First-principles data

With Stillinger-Weber (force field), we obtain for Cd2Hg2S3Te (Pm) an atomic volume of 27 Å3/atom. With HSE06, we obtain for C40 tantalum digermanide an atomic volume of 16 Å3/atom. Experimentally, it has a volume of 15.79 Å³/atom (diffraction). With r2SCAN, we obtain for ZrSi2Ge (I4/mmm) (on the lattice of ZrGa2Ge) an electronic DOS in a window of about ±0.2 eV centered on the Fermi energy of 0.501 states/eV per atom, a Fermi-surface average of v_F of 6.371 10⁵ m/s, a polarization-averaged intraband plasma energy of 6.720 eV, an in-plane Drude plasma frequency of 7.036 eV, a ħω_p,c of 6.038 eV and a direction-averaged ρλ of 8.995 10⁻¹⁶ Ω m². Calculations on Cd2MnI5Cl (Cm) (-3% uniaxial strain along [100]) with rVV10 yield a lowest q = 0 optical phonon frequency ν_opt (minus sign if imaginary) of 31.50 cm⁻¹. Calculations on Hf1 Li1 Ti1 (P4/nmm) with optB88-vdW yield an atomic volume of 19 Å3/atom. With PET-MAD-S 1.6 (machine-learned potential), we obtain for Ge1 Ru3 Si2 (P4/mmm) (remark: without LO-TO splitting) a maximum zone-center phonon frequency (no LO-TO splitting) of 419 cm⁻¹. With optB88-vdW, we obtain for H2 Se1 Sr2 (P3̄m1) a theoretical lowest direct band-gap energy E_dir of 2.876 eV. Calculations on Cd5 Mg2 S1 Te6 (R3m) (-1.2% biaxial strain in the (0001) plane) with MS-PBEl yield a theoretical band gap of 0.7 eV.